{"compound": "NaC9H7O7", "space_group": "P-1", "method": "r²SCAN+D3(BJ)", "mean atomic volume [Å³/atom]": 9.7, "experiment": "volume 10.08 Å³/atom (296 K, diffraction)"}
{"compound": "ordered W0.75Mo0.25O3", "space_group": "Pmmm", "method": "WC", "mean atomic volume [Å³/atom]": 13.9}
{"compound": "C1 Hf3 N3 Nb1", "space_group": "Amm2", "system": "-0.5% (001) biaxial strain", "method": "DFT-r2SCAN", "mean atomic volume [Å³/atom]": 11.5}
{"compound": "TaSe2", "space_group": "R3m", "system": "at 6 GPa", "method": "DFT (LDA)", "mean atomic volume [Å³/atom]": 18.9, "experiment": "TaSe2 (P63/mmc) at ambient pressure: volume 21.67 Å³/atom (diffraction)"}
{"compound": "Br6 Os1 Tl1", "space_group": "R-3m", "method": "DFT-r2SCAN", "mean atomic volume [Å³/atom]": 32.2}
{"compound": "F2 O1 Sb2 Sr2 Ti2", "space_group": "I4/mmm", "system": "+2% (001) biaxial strain", "method": "SevenNet-0 (machine-learned potential)", "mean atomic volume [Å³/atom]": 20.3}
{"compound": "Hg4 Pb1 S5", "space_group": "I4/mmm", "method": "N12", "mean atomic volume [Å³/atom]": 21.9}
{"compound": "Gd2 In1 Pd6", "space_group": "P-3m1", "system": "+0.75% axial strain in the [0001] direction", "method": "DFT-HSE06", "mean atomic volume [Å³/atom]": 19.2}